When MgZnO2 (space group Pmn21) is calculated with PBE (remark: without LO-TO splitting), the top optical phonon is 532 cm-1. We ran LDA on rhombohedral Sb2Se3 (space group R-3m) (remark: without LO-TO splitting) and found that its top optical phonon is 207 cm-1. In experiments on Sb2Se3 (orthorhombic Pbnm, Pnma), the highest zone-centre phonon is 213.3 cm⁻¹ (single crystal, Raman spectroscopy). We ran r2SCAN on niobium mononitride (NbN) (space group I41md, tetragonal) (-2.25% biaxial strain in (001), no Poisson relaxation) (remark: without LO-TO splitting) and found that its top optical phonon is 612 cm-1. When molybdenum phosphide (MoP) (space group P-6m2, hexagonal) (under biaxial strain of -1.6% in the (0001) plane) is calculated with PET-MAD-S 1.6 (machine-learned potential) (remark: without LO-TO splitting), the top optical phonon is 371 cm-1. When unstrained MoP (P-6m2) is measured, the highest zone-centre phonon is 409 cm⁻¹ (single crystal, Raman at room temperature). When B2 ruthenium aluminide (pressure: 3 GPa) is calculated with LAK (remark: without LO-TO splitting), the top optical phonon is 324 cm-1. When Y3InC (space group Pm-3m, cubic) (under biaxial strain of -1.2% in the (110) plane) is calculated with r2SCAN (remark: without LO-TO splitting), the top optical phonon is 372 cm-1. We ran MACE-MPA-0 (machine-learned potential) on BaNi2AsBi (space group I4mm, tetragonal) (remark: without LO-TO splitting) and found that its top optical phonon is 214 cm-1. When a sheet of TiSeTe (on the lattice of MoSeTe) is calculated with PET-OMAD-S (machine-learned potential) (remark: without LO-TO splitting), the top optical phonon is 319 cm-1. When Pb2NI (space group R-3m, rhombohedral) is calculated with LDA (remark: without LO-TO splitting), the top optical phonon is 291 cm-1. We ran vdW-DF-cx on cubic argentous oxide (space group Pn-3m, cubic) (remark: without LO-TO splitting) and found that its top optical phonon is 558 cm-1. Measurements on Ag2O (Pn-3m) find a highest zone-centre phonon of 540 cm⁻¹ (powder, 300 K, far-infrared absorption). We ran r2SCAN on Sn3SiGe4 (space group P3m1, trigonal) (remark: without LO-TO splitting) and found that its top optical phonon is 369 cm-1. We ran PBE on osmium (Os) (space group P63/mmc, hexagonal) (under biaxial strain of +3% in the (11-20) plane) (remark: without LO-TO splitting) and found that its top optical phonon is 169 cm-1. When NiPtCu6 (space group Fm-3m, cubic) is calculated with PET-OMat-S (machine-learned potential) (remark: without LO-TO splitting), the top optical phonon is 259 cm-1. When SnGe (space group F-43m, cubic) (pressure: 6 GPa) is calculated with LDA (remark: without LO-TO splitting), the top optical phonon is 261 cm-1. We ran LDA on WC3O8 (space group C2, monoclinic) (remark: without LO-TO splitting) and found that its top optical phonon is 1286 cm-1. We ran LDA on AlBNP (space group P-6m2) (remark: without LO-TO splitting) and found that its top optical phonon is 1048 cm-1.